First-principles data

## orthorhombic PbSi4C (space group Imm2, #44)
r2SCAN results
mass per unit volume: 4.760 g/cm3
⟨dNN⟩: 2.204 Å
a: 3.454 Å
b: 3.897 Å
unit cell dimension c: 17.18 Å
⟨dNN⟩ (Pb site, 2-fold coordination): 2.401 Å

## YSc2InN4 (space group Pmmm)
PET-OMat-S (machine-learned potential) results
lowest Γ-point phonon frequency excluding acoustic modes (imaginary reported as negative): 112.2 cm-1

## LiZrRhPb (space group F-43m)
r2SCAN results
CBM effective mass: 2.31 m_e

## orthorhombic RbKAuP (space group Ama2, #40)
DD-r2SCANH+SOC results
calculated band gap: 1.87 eV

## tetragonal CdZnSi2As4 (space group I-4, #82)
PBE0 results
remark: without LO-TO splitting
highest-frequency Γ mode without LO–TO splitting: 403 cm-1

## Ga2SbS4 (space group I4/m), +0.8% biaxial strain in the (001) plane
r2SCAN results
mean atomic volume: 24.3 A^3/atom

## cubic antiperovskite Sr3GeO (space group Pm-3m)
rev-vdW-DF2 results
mean atomic volume: 25.6 A^3/atom
experiment: Sr3GeO (Pnma): volume 25.73 Å³/atom (diffraction)

## MgO (space group P42/mnm), -0.5% uniaxial strain along [110]
SCAN+rVV10 results
strain-induced change in total energy: 0.471 meV atom⁻¹
uniaxial stress σ (positive in tension): -0.704 GPa

## hexagonal Ti4InSiN2 (space group P-6m2, #187)
PBEsol results
E_form: -1.29 eV/atom

## monoclinic Mg2HfTiN4 (space group P2/m, #10)
r2SCAN results
calculated band gap: 0.94 eV

## InVO4-I
r2SCAN results
calculated band gap: 3.35 eV

## KLuTe2 (space group R-3m)
PET-OMAD-S+D3(BJ) (machine-learned potential) results
mean atomic volume: 31.5 A^3/atom